First-principles data

1. BiO2 (C2/c): SevenNet-l3i5 (machine-learned potential) formation energy -0.99 eV/atom
2. cubic KTaO3, -2% (110) biaxial strain: HSE06 volume 12.3 Å³/atom [experiment: unstrained KTaO3 (Pm-3m): volume 12.69 Å³/atom (298 K, diffraction)]
3. γ′-AlCo3, (001) biaxial strain, ε_∥ = +3%, ε_⊥ = 0: LDA orbital moment of the most magnetic element 0.105 μB
4. Ba4CuO5 (I4/m), on the lattice of Ca4CuO5: HSE06 magnetic moment 0.10 μB/atom
5. Cd2SeTe (P-4m2): CHGNet 0.3.0+D3(BJ) (machine-learned potential) volume 31.6 Å³/atom
6. ScPb2TaO6 (I4/m): PBEsol electron effective mass 0.29 m_e
7. LaLiCdAs2 (P3m1), +1.5% biaxial strain in the (0001) plane: DSH calculated band gap 1.30 eV
8. C14H24Si2 (C2/m), at 1 GPa: non-SCC DFTB+LJ (tight binding) calculated smallest direct gap 5.506 eV
9. Fe5Al3 (Cmmm), +1.5% uniaxial strain along [001], other dimensions held: LDA magnetic moment 0.40 μB/atom
10. Fr4NaAg3S4 (C2/m), pressure: 2 GPa: r²SCAN calculated smallest direct gap 2.453 eV
11. PtPd2Cu (P4/mmm): r²SCAN volume 14.2 Å³/atom
12. BeO (P42/mnm), +1% biaxial strain in the (001) plane, other dimensions held: PET-OMAD-S+D3(BJ) (machine-learned potential) lowest optical phonon at the zone centre (negative if imaginary) 164.2 cm⁻¹
13. ScPdGa (P-62m): BEEF-vdW calculated band gap 0.00 eV
14. LiCd2GaTe4 (I-4): MGGAC hole mass (harmonic mean over directions) 0.382 m_e
15. CrCo4Ga3 (P4/mmm): PBEsol magnetic moment 0.43 μB/atom [experiment: CoCr0.25Ga0.75 (alloy): saturation moment per atom 0.35 μB (0 K, quenched, bulk magnetic measurements)]
16. ZnCd4S4Se (P1), -1% [010] uniaxial strain: r²SCAN energy relative to the unstrained cell 0.492 meV/atom, uniaxial stress, positive in tension -0.540 GPa
17. Magnéli phase V9O17, (001) biaxial strain, ε_∥ = +1.5%, ε_⊥ = 0: LDA spin polarisation near the Fermi level 71.39 %
18. Mo2FePt9 (P4/mmm): BEEF-vdW density of states within about 0.4 eV of the Fermi level 1.173 states/eV per atom, spin polarisation near the Fermi level -5.19 %, largest spin moment on one atom 3.249 μB
19. Ba2Ni3Sb2O2 (I4/mmm): rMS-RPBEl (remark: doubtful: it includes the strain energy of another functional's geometry) formation energy -1.00 eV/atom
20. MgTaCo2 (Fm-3m): HSEsol density of states within about 0.2 eV of the Fermi level 0.387 states/eV per atom, spin polarisation near the Fermi level 19.02 %, largest spin moment on one atom 1.201 μB
21. AlGaP2Te4Se4 (P1), -0.5% [100] uniaxial strain: HISS calculated smallest direct gap 1.737 eV
22. La2NiCdO6 (R-3): PBEsol volume 12.5 Å³/atom
23. Ta4Nb5 (I4/mmm): r²SCAN lattice constant a 9.912 Å, lattice constant c 3.302 Å, density 12.16 g/cm³, mean distance to the nearest neighbour 2.849 Å
24. MgCo2Pd9 (I4/mmm): r²SCAN density of states within about 0.4 eV of the Fermi level 0.917 states/eV per atom, spin polarisation near the Fermi level -33.75 %, largest spin moment on one atom 2.309 μB
25. Li2ThBi2 (P-3m1), at 3 GPa: TM (remark: doubtful: the gap is so narrow that the bands may be inverted) hole mass (harmonic mean over directions) 0.264 m_e
26. Ti3Te4 (R-3m): HSE06 calculated band gap 0.00 eV
27. YCo2P2 (I4/mmm): LDA lowest optical phonon at the zone centre (negative if imaginary) 181.7 cm⁻¹
28. Y2Ni4AlSi3 (P-4m2), -1.6% (001) biaxial strain: vdW-DF-C09 (remark: doubtful) density of states within about 0.2 eV of the Fermi level 0.554 states/eV per atom
29. Pb5SnSe6 (P-3m1), +2% uniaxial strain along [0001]: HSE06 lattice constant a 4.316 Å, lattice constant c 21.72 Å, density 7.717 g/cm³, mean distance to the nearest neighbour 3.074 Å, shortest distance from Sn to its first shell of neighbours 3.032 Å, longest distance from Sn to its first shell of neighbours 3.032 Å
30. antifluorite Mg2C, -2% [111] uniaxial strain: r²SCAN energy relative to the unstrained cell 2.787 meV/atom, uniaxial stress, positive in tension -3.443 GPa
31. MgRh4Ga3 (R-3m), pressure: 8 GPa: PBEsol volume 13.1 Å³/atom
32. ZrFe2B4 (Immm): PBEsol magnetic moment 0.33 μB/atom